[r2SCAN+U] manganese orthotellurate (Mn3TeO6) [R3], (0001) face (remark: may be polar): specific surface energy = 0.77 J/m^2
[r²SCAN] Hf3Ta3Bi2 (10-11) surface [R32]: specific surface energy = 1.43 J/m^2
[HSEsol] CsPaSe3 [Pnma]: enthalpy of formation = -1.55 eV per atom
[r²SCAN] antifluorite K2O [Fm-3m]: V/N = 21.5 Å³ per atom; vs experiment: volume 22.22 Å³/atom (diffraction)
[r2SCAN+U] Li2NiO2 [Cmc21]: largest atom-resolved magnetic moment = 1.68 μB, spontaneous magnetization = 0.00 T, energy of the lowest non-ferromagnetic order relative to the ferromagnetic state = -4 meV per magnetic atom
[r²SCAN] NiPd5Hg4 [P4/mmm]: minimum optical phonon frequency at q = 0 = 35 cm⁻¹, maximum phonon frequency ω_max at the Gamma point (no NAC) = 204 cm⁻¹
[r²SCAN] Cs3Au3Bi2 [Ibam]: V/N = 42.3 Å³ per atom
[r²SCAN] Be2Ni5Mn4Al2Ge5O24 [P1]: enthalpy of formation = -1.96 eV per atom
[r2SCAN+U] CoIBr [I2_12_12_1]: enthalpy of formation = -0.50 eV per atom
[r²SCAN] Fe3Ni24AlSi4 [Pm-3m]: G = 107 GPa, elastic modulus (E) = 278 GPa
[r²SCAN] calciborite (calcium metaborate): V/N = 10.3 Å³ per atom; vs experiment: volume 10.35 Å³/atom (diffraction)
[r2SCAN+rVV10] chalcopyrite zinc tin arsenide (211) surface [I-42d]: specific surface energy = 0.83 J/m^2
[GW (G₀W₀@r2SCAN)] BN [R3m]: calculated band gap Eg = 7.81 eV; vs experiment: BN (hexagonal, P63/mmc): band gap 5.97 eV (bulk)
[r²SCAN] ZrTa3Mn4 (321) surface [Im-3m], no spin: specific surface energy = 3.25 J/m^2
[r²SCAN] LuThO3F [R-3m]: calculated lowest direct bandgap = 5.20 eV
[r²SCAN] TaPt2B [Pnma]: total magnetic moment per atom = 0.00 μB per atom